Computed values

1. β-PtO2 [Pnnm]: HSE06 hybrid DFT calculated Eg 2.05 eV; vs lab value: PtO2 (P-3m1): band gap = 1.8 eV (nanostructure, quoted from Jin et al.)
2. Tl4Te3 [I-43d]: r2SCAN+rVV10 calculated Eg 0.00 eV
3. sodium calcium scandium fluoride (NaCaScF6) [P3, trigonal]: HSE06 hybrid DFT calculated Eg 8.79 eV
4. BaSn2Te2S [Imm2, orthorhombic], start: r²SCAN: GW (G0W0 from r2SCAN) calculated Eg 0.84 eV
5. calcium mercury oxide (CaHgO2) [R-3m, rhombohedral]: r2SCAN+rVV10 calculated Eg 2.81 eV
6. Ge2Cl [P-3m1]: r2SCAN+D4 calculated Eg 0.63 eV
7. RbSbBr2F2 [P21/m]: HSE06 hybrid DFT calculated Eg 4.22 eV
8. calcium nickel silicide (CaNiSi) [Pnma, orthorhombic]: r2SCAN meta-GGA calculated Eg 0.00 eV
9. holmium nickel phosphide (HoNiP2) [I-4m2, tetragonal]: r2SCAN meta-GGA (remark: 4f levels left out) calculated Eg 0.00 eV
10. NbBr2F2 [Immm, orthorhombic]: HSE06 hybrid DFT calculated Eg 2.86 eV
11. CsSnSiH [P3m1, trigonal]: HSE06 hybrid DFT calculated Eg 1.47 eV
12. cesium rubidium palladium carbide (CsRbPdC2) [Pmn21, orthorhombic]: HSE06 hybrid DFT calculated Eg 2.49 eV